Simulation summary

## rhombohedral CdSnO3, (11-20)-plane biaxial strain: +4.5%
DFT-PBEsol results
lattice parameter c: 15.67 Å
mass density: 6.772 g/cc
average nearest-neighbor distance: 2.104 Å
smallest first-neighbour distance of cadmium: 2.228 Å
maximum first-shell Cd–neighbour separation r_max: 2.615 Å
lattice strain Δd/d0 of the (11-20) planes: -4.030 %
experimental value: unstrained CdSnO3 (R-3): a = 5.453, c = 14.96 Å; unstrained CdSnO3 (perovskite type, Pnma): density = 7.615 g/cm³ (X-ray cell volume)

## ZrCu3O4 (P2/m, no. 10), P = 1.5 GPa
DFT-PBEsol results
magnetic moment per atom: 0.11 μB per atom

## Sr2F3Cl (R3m, no. 160)
DFT-PBE results
electron effective mass: 0.50 m_e

## A15 Mo3Si (Pm-3n)
DFT-PBE results
remark: doubtful: it includes the strain energy of another functional's geometry
formation enthalpy: -0.31 eV atom⁻¹
experimental value: formation enthalpy = -125.2 kJ/mol (single crystal, 298 K)

## Fe3Pd (Pm-3m)
DFT (LDA) results
remark: not the ground state; doubtful
volume: 11.2 Å3/atom

## Ti2VCN2 (P-3m1, no. 164)
DFT-PBE results
remark: doubtful
volume: 9.5 Å3/atom

## GeSi7 (Pm), +2.4% uniaxial strain along [001]
GFN1-xTB (tight binding) results
lowest ω_opt(Γ) (< 0 if imaginary): 75.65 cm^-1

## GaN
GFN1-xTB (tight binding) results
volume: 13.0 Å3/atom
experimental value: volume = 11.52 Å³/atom (diffraction)

## MgPbO3 (Pnma), at 5 GPa
HSE06@PBE results
calculated band gap Eg: 1.74 eV

## InGaAs2 (Cm)
DFT (LDA) results
volume: 24.8 Å3/atom

## SbVC2, 2D form, +2.4% in-plane biaxial strain
PET-MAD-S 1.6 (machine-learned potential) results
remark: without LO-TO splitting
highest-frequency Γ mode without LO–TO splitting: 738 cm^-1

## NaBiO2 (C2/c), -0.75% uniaxial strain along [001]
DFT-PBE results
reciprocal of the direction-averaged inverse hole effective mass: 0.681 m_e
strain energy: 0.379 meV atom⁻¹
uniaxial tensile stress (negative in compression): -0.895 GPa

## Pb2HfTiS6 (Pmm2, no. 25)
DFT-PBEsol results
remark: doubtful
electron effective mass: 0.65 m_e

## GaSe (I4/mcm), +2.4% uniaxial strain along [110]
DFT (r2SCAN) results
lattice constant a: 7.863 Å
lattice parameter c: 6.246 Å
mass density: 5.118 g/cc
average nearest-neighbor distance: 2.602 Å
smallest first-neighbour distance of gallium: 2.425 Å
maximum first-shell Ga–neighbour separation r_max: 3.343 Å
experimental value: unstrained GaSe (hexagonal): density = 5.03 g/cm³ (300 K)

## Nb2CN (R-3m, no. 166), +0.8% axial strain in the [0001] direction
PET-MAD-S 1.6 (machine-learned potential) results
strain energy: 0.635 meV atom⁻¹
uniaxial tensile stress (negative in compression): 2.192 GPa

## CdHg3Zn2O6 (P3m1, no. 156), P = 9 GPa
BLYP results
volume: 15.2 Å3/atom

## Mg2ZnO3 (Immm)
DFT-PBE results
remark: without LO-TO splitting
highest-frequency Γ mode without LO–TO splitting: 476 cm^-1

## B2 AlRu (Pm-3m, no. 221)
DFT-PBE results
bulk modulus K: 203 GPa
experimental value: bulk modulus = 208 GPa

## Sr2HfZrO6 (P4/mbm, no. 127), (001)-plane biaxial strain: +2.4%
DFT-PBE results
strain energy: 13.32 meV atom⁻¹
average in-plane stress (σxx + σyy)/2 (tensile > 0): 6.323 GPa

## CsCl-type CoFe
DFT-PBEsol results
bulk modulus K: 215 GPa
experimental value: bulk modulus = 188 GPa (300 K)

## Hf2ZrO6 (Immm, no. 71), P = 9 GPa
DFT (r2SCAN) results
calculated band gap Eg: 4.15 eV

## SrLaAlO4 (I4mm, no. 107)
GW (G0W0@PBE) results
calculated smallest direct gap: 5.298 eV

## cubic perovskite PbZrO3, initialized in Pm-3m symmetry
DFT (r2SCAN) results
lattice constant a: 4.161 Å
mass density: 7.982 g/cc
average nearest-neighbor distance: 2.253 Å
minimum distance from Pb to any other atom: 2.943 Å
experimental value: a = 4.16 Å (cubic perovskite, paraelectric, 523 K), density = 7.9826 g/cm³ (cubic perovskite, 520 K, X-ray density from lattice constant)

## SnNbGe2 (P-4m2)
MACE-MPA-0 (machine-learned potential) results
volume: 27.7 Å3/atom